In the lab, KAuTe (P63/mmc) shows a volume of 30.36 Å³/atom (diffraction). r2SCAN+rVV10 predicts that KAuTe [Cmcm] has a mean atomic volume of 33.7 Å3/atom.